How well do first-principles methods describe spinel CdCr2S4 (Fd-3m)?

Highest zone-center phonon (calculated without LO-TO splitting)
- calculated, DFT-r2SCAN: 387.2 cm⁻¹
- calculated, PBEsol+U: 374 cm⁻¹
- calculated, DFT-PBE: 366.9 cm⁻¹
- calculated, MACE-MPA-0 (machine-learned potential): 351.5 cm⁻¹
- calculated, DFT-PBEsol: 382.1 cm⁻¹
- calculated, PET-OMat-S (machine-learned potential): 370.7 cm⁻¹
- lab: 396 cm⁻¹ (cubic spinel, single crystal, Raman scattering)

Static dielectric constant
- calculated, RPBE: 13.2
- calculated, HSEsol: 10.1
- calculated, B3LYP: 10.8
- calculated, DFT-HSE06: 10.2
- calculated, r2SCAN+rVV10, with HSE06's ε∞: 10.2
- calculated, DFT-PBEsol: 13.8
- calculated, DFT (LDA): 15.6
- calculated, BLYP: 13.8
- calculated, r2SCAN and HSE06: 10.3
- calculated, DFT-PBE: 13.4
- calculated, PBE0: 10.1
- calculated, r2SCAN, with HSE06's ε∞: 10.3
- calculated, revPBE: 13.2
- calculated, PBEsol+U: 11.6
- lab: 9.79 (spinel, 300 K)
- lab: 9.66 (spinel, 79 K)

Net moment
- calculated, PBE0: 0.857 μB/atom
- calculated, rev-vdW-DF2: 0.857 μB/atom
- calculated, r2SCAN+D4: 0.857 μB/atom
- calculated, DFT-HSE06: 0.857 μB/atom
- calculated, r2SCAN+rVV10: 0.857 μB/atom
- calculated, revPBE: 0.857 μB/atom
- calculated, DFT-PBEsol: 0.857 μB/atom
- calculated, optB86b-vdW: 0.857 μB/atom
- calculated, DFT (LDA): 0.857 μB/atom
- calculated, DFT-r2SCAN: 0.857 μB/atom
- calculated, r2SCANh: 0.857 μB/atom
- calculated, LDA+U: 0.857 μB/atom
- calculated, vdW-DF-cx: 0.857 μB/atom
- calculated, BEEF-vdW: 0.857 μB/atom
- lab: 0.8286 μB (saturation moment per atom, single crystal, 4.5 K, SQUID magnetometry at 1 T)

Lattice constant a
- calculated, vdW-DF2: 10.57 Å
- calculated, RPBE: 10.43 Å
- calculated, r2SCANh: 10.28 Å
- calculated, DFT-PBE: 10.31 Å
- calculated, DFT (LDA): 10.02 Å
- calculated, PBE0: 10.28 Å
- calculated, DFT-PBEsol: 10.15 Å
- calculated, DFT-r2SCAN: 10.28 Å
- calculated, SCAN: 10.27 Å
- calculated, DFT-HSE06: 10.28 Å
- calculated, vdW-DF3-opt2: 10.23 Å
- calculated, r2SCAN+D4: 10.24 Å
- calculated, HSEsol: 10.18 Å
- calculated, AM05: 10.17 Å
- lab: 10.217 Å (diffraction)
- lab: 10.243 Å (spinel)
- lab: 10.21 Å (spinel)
- lab: 10.19 Å (spinel)

Volume
- calculated, BEEF-vdW: 19.98 Å³/atom
- calculated, DFT-r2SCAN: 19.42 Å³/atom
- calculated, DFT-PBEsol: 18.69 Å³/atom
- calculated, OFR2: 18.98 Å³/atom
- calculated, DFT-HSE06: 19.42 Å³/atom
- calculated, PBE+U: 20.02 Å³/atom
- calculated, DFT (LDA): 17.95 Å³/atom
- calculated, MACE-MPA-0 (machine-learned potential): 19.65 Å³/atom
- calculated, PET-OMat-S (machine-learned potential): 19.61 Å³/atom
- calculated, SevenNet-l3i5 (machine-learned potential): 19.66 Å³/atom
- calculated, PBE0: 19.39 Å³/atom
- calculated, DFT-PBE: 19.57 Å³/atom
- calculated, SCAN: 19.32 Å³/atom
- calculated, rev-vdW-DF2: 19.21 Å³/atom
- lab: 19.05 Å³/atom (diffraction)

Band gap
- calculated, revPBE: 0.68 eV
- calculated, PBE+U: 0.99 eV
- calculated, DFT-PBEsol: 0.20 eV
- calculated, DFT (LDA): 0.00 eV
- calculated, DFT-r2SCAN: 1.31 eV
- calculated, LAK: 1.61 eV
- calculated, PBE0: 2.66 eV
- calculated, HSE06, on the r2SCAN structure: 1.98 eV
- calculated, BLYP: 0.48 eV
- calculated, RPBE: 0.64 eV
- calculated, DFT-HSE06: 1.98 eV
- calculated, DFT-PBE: 0.50 eV
- calculated, vdW-DF3-opt2: 0.33 eV
- calculated, G₀W₀@r2SCAN+U with spin-orbit coupling, on the r2SCAN structure: 2.33 eV
- lab: 1.6 eV (optical gap, spinel, 298 K)
- lab: 1.57 eV (optical gap, spinel, absorption edge)